compound	theory	formation energy from the elements [eV/atom]	lab value
perovskite RbCoF3	vdW-DF3-opt2	-2.3	-
full-Heusler Co2MnSi	DFT-PBE	-0.4	formation enthalpy -169 kJ/mol, or -0.439 eV per atom (at 298 K, by direct synthesis calorimetry)